ordered Cd0.6Zn0.4Se0.6Te0.4 (space group Cm), -2.25% strain applied along the [100] axis; DFT (PBEsol); computed direct gap Eg,dir: 0.464 eV
Na2CaGe (space group Fm-3m); PET-OMAD-S (machine-learned potential); mean atomic volume: 23.7 A^3/atom
orthorhombic BaCu2Se2, +2.4% (001) biaxial strain, out-of-plane dimension fixed; evGW0@r2SCAN; computed electronic band gap: 1.17 eV [measured: unstrained BaCu2Se2 (Pnma): band gap = 1.63 eV (diffuse reflectance)]
MnIrZn4 (space group C2/m), +1.5% strain applied along the [100] axis; r2SCAN meta-GGA; mean atomic volume: 13.8 A^3/atom
Hf2TiPd2Ni2Sb4 (space group Pm); PET-OMat-S (machine-learned potential); bulk modulus K: 102 GPa
RuPt2Ni2Al5 (space group P4mm); r2SCAN meta-GGA; computed electronic band gap: 0.00 eV
Ti3W (space group Immm); WC; mean density of states in a window of roughly ±0.2 eV centred on EF: 1.374 states/eV per atom; average Fermi velocity: 2.663 10⁵ m/s
Ti3Te2Se (space group R32); r2SCAN meta-GGA; mean atomic volume: 19.9 A^3/atom
caesium lead bromide (space group P4/mbm); r2SCAN meta-GGA; conduction-band effective mass: 0.25 m0
AuAl8 (space group I4/mmm); EAM (force field); lowest optical phonon frequency at Γ (imaginary shown as negative): 90.22 cm⁻¹
Ti5TaSiC3 (space group P3m1); DFT (PBEsol); mean density of states in a window of roughly ±0.2 eV centred on EF: 0.665 states/eV per atom
HfTi2VO8 (space group C222); SCAN (remark: doubtful: it includes the strain energy of another functional's geometry); ΔHf: -3.31 eV per atom